Simulation summary

Task: estimate the HSE06 result for tetragonal ZnTl₂Se₄ in P4̄2m.
Answer: calculated electronic band gap 0.9 eV

When LaOI (P4/nmm) is measured, the volume is 26.12 Å³/atom (diffraction).
Q: What does PBEsol+D3 give for tetragonal LaOI in P4/nmm?
A: The cell volume per atom is 25 Å³/atom.

Task: estimate the PBEsol result for NaGaSe2 in I4/mcm.
Answer: incompressibility 31 GPa

Q: What does r2SCAN give for In3P2As in P-3m1 (-1% uniaxial strain along [0001])?
A: The density of states within about 0.2 eV of the Fermi energy is 0.450 states/eV per atom, the polarization-averaged intraband plasma energy is 5.898 eV, the in-plane Drude plasma frequency is 5.935 eV, the bare c-axis plasma frequency ωp,c is 5.822 eV, the ρ0λ averaged over transport directions is 11.34 10⁻¹⁶ Ω m² and the product of resistivity and electron mean free path in the ab plane is 11.29 10⁻¹⁶ Ω m².

In experiments on InAsO4 (phase not stated), the formation enthalpy is -233.8 kcal/mol (298 K).
Q: What does SevenNet-0 (machine-learned potential) give for orthorhombic InAsO₄ in Cmmm?
A: The formation energy is -1.3 eV/atom.

Q: What does HSE06 give for ReNCl4 in I4 (at 6 GPa)?
A: The calculated Eg (direct) is 1.845 eV.

Q: What does vdW-DF give for Fe2NiSi in F-43m?
A: The density of states within about 0.2 eV of the Fermi energy is 0.769 states/eV per atom, the average Fermi velocity is 3.273 10⁵ m/s, the spin polarization near EF is -43.11 % and the highest spin magnetic moment among all atomic sites is 2.671 μ_B.

Task: estimate the optB88-vdW result for δ-Al₃Ni₂ in P3̄m1 (-1% [112̄0] uniaxial strain).
Answer: density of states within about 0.2 eV of the Fermi energy 0.258 states/eV per atom

Q: What does r2SCAN+D3(BJ) give for TiReS3Se in P3m1?
A: The cell volume per atom is 19 Å³/atom.

Measurements on Ag (Fm-3m) find a plasma energy of 9.2 eV (optical constants).
Task: estimate the SCAN+rVV10 result for Ag.
Answer: density of states within about 0.2 eV of the Fermi energy 0.258 states/eV per atom, average Fermi velocity 14.65 10⁵ m/s, polarization-averaged intraband plasma energy 9.293 eV and ρ0λ averaged over transport directions 8.499 10⁻¹⁶ Ω m²

Q: What does r2SCAN give for rhombohedral InBNAs in R3m?
A: The cell volume per atom is 15 Å³/atom.

Task: estimate the LDA result for GaAl2N3 in I-4m2 (-3% biaxial strain in the (001) plane).
Answer: electron effective mass 0.38 mₑ